First-principles data

1. hexagonal magnesium diboride: WC calculated band gap 0.00 eV [expt.: band gap 0 eV (a metal, no gap)]
2. elemental sulfur (S) [Pm-3m, No. 221], at 1.5 GPa: PET-OMat-S (machine-learned potential) arithmetic mean of the Voigt and Reuss shear moduli 21.51 GPa, E_VRH 59.84 GPa, C11 141.4 GPa, C12 66.25 GPa, C44 14.54 GPa, Poisson's ratio (Voigt–Reuss–Hill average) 0.391 [expt.: S (Fddd) at ambient pressure: Young's modulus 19.5 GPa; S (amorphous, glassy) at ambient pressure: Poisson's ratio 0.379 (273 K); S (orthorhombic, Fddd): shear modulus 5.3 GPa (single crystal, 298 K, isotropic aggregate value)]